First-principles data

AM05 gives AlCMn3 (Pm-3m, no. 221) a net magnetic moment of 0.80 μB/atom. As measured, it has a saturation moment per atom of 0.756 μB.

HSE06 predicts that a nanosheet of BiSbSe3 (in-plane strain ε_xx = ε_yy = +1.5%) (remark: doubtful) has an ionization energy of 6.20 eV.

PW91 gives PbBi (P4/mmm) a density of states within about 0.2 eV of the Fermi level of 0.541 states/eV per atom and a mean Fermi velocity of 10.99 10⁵ m/s.

PBE gives P2-NaCoO2 (P63/mmc) a formation energy of -1.28 eV/atom.

r2SCAN predicts that an Y-for-Zr substitution in C15 Zn2Zr (Fd-3m, no. 227) (site fraction 1/8) has a lattice constant a of 7.383 Å, a mean distance from the doped site to its 16 nearest neighbours of 3.130 Å and a change in volume per atom of 1.519 %.

rVV10 predicts that a nanosheet of GST124 (GeSb2Te4) (R3m, no. 160) (2 layers thick) has a mean distance to the nearest neighbour of 3.020 Å, a height between the outermost atoms of 25.39 Å and a mean spacing of the layers of 14.13 Å.

PBEsol gives Al3As6Ga5InSb3 (P31m, no. 157) a density of 4.973 g/cm³, a mean distance to the nearest neighbour of 2.494 Å, a lattice constant a of 7.181 Å, a lattice constant c of 10.16 Å, a mean distance from Ga to its 4 nearest neighbours of 2.520 Å and a mean distance from In to its 4 nearest neighbours of 2.632 Å.

r²SCAN+rVV10 predicts that Ag3Au2CuIn2 (Pmm2, no. 25) (remark: doubtful: it includes the strain energy of another functional's geometry) has a formation energy of 0.03 eV/atom.

PBEsol predicts that IrRu(11-20) (P-6m2, no. 187) (slab thickness = 4.1 Å) has a density of states within about 0.2 eV of the Fermi level of 1.695 states/eV per atom.

MACE-MPA-0 (machine-learned potential) predicts that a C-for-N substitution (next to 3 Al and 1 In) in ordered In0.5Al0.5N (P3m1, no. 156) (site fraction 1/18) has a substitution energy of 2.85 eV.

PBE gives AgCu3O2 (R-3m, no. 166) (remark: doubtful) a static dielectric constant of 10.6.

LDA gives the (001) surface plane of copper (Cu) (slab thickness = 10.7 Å) (remark: doubtful) a density of states within about 0.2 eV of the Fermi level of 0.329 states/eV per atom.

PBE gives a neutral O vacancy (site 4 of 4) in HfSn3O8 (P2/m) (24-atom cell, from the pure elements) a formation energy of 4.21 eV.

PBEsol gives Ge substituting for Ga in In2GaAlSb4 (Pmm2) (1 in 4) a lattice constant a of 4.487 Å, a lattice constant b of 8.973 Å, a lattice constant c of 6.359 Å, a mean distance from the doped site to its 4 nearest neighbours of 2.708 Å and a change in volume per atom of 1.193 %.

r²SCAN+rVV10 predicts that indium monotelluride (InTe) (P6_3/mmc, no. 194) has a volume of 36.1 Å³/atom. As measured, InTe (Fm-3m) has a volume of 29.22 Å³/atom (diffraction).

PBEsol gives a neutral Sb vacancy in Al3AsSb2 (Cm) (30-atom cell, from the pure elements) a formation energy of 3.21 eV.

PBE+D3(BJ) predicts that Hf3S2Se3Te3Zr (Cm, no. 8) has a formation energy of -1.22 eV/atom.

optB88-vdW gives a neutral H interstitial in ordered Hf0.8Ti0.2S2 (P-1, no. 2) (30-site supercell) (remark: doubtful) a net spin moment of the cell of 0.080 μB and a largest spin moment on one atom of 0.028 μB.

PW91 predicts that Ag3Br4Cu (P-43m, no. 215) has a mean electron effective mass of 0.17 m_e.

HSE06 gives β-silicon nitride(0001) (P6_3/m, no. 176) (slab thickness = 5.9 Å) a calculated band gap of 3.57 eV. Experimentally, bulk Si3N4 (amorphous) has a band gap of 5.0 eV (stoichiometric).

PET-OMat-S (machine-learned potential) gives zinc-blende aluminum nitride(110) (slab thickness = 7.7 Å) a surface energy of 2.29 J/m2.

PBE predicts that an As-for-Se substitution in KNaSe (F-43m, no. 216) (site fraction 1/8) has a net spin moment of the cell of 1 μB and a largest spin moment on one atom of 0.887 μB.

PW91 predicts that the (001) surface plane of nickel monoaluminide (NiAl) (P2_13, no. 198) (slab thickness = 9.3 Å) has a density of states within about 0.2 eV of the Fermi level of 0.368 states/eV per atom.

HSE06@PBE predicts that AlAs3Ga2(010) (Imm2, no. 44) (slab thickness = 18.1 Å) has an electron affinity of 3.94 eV.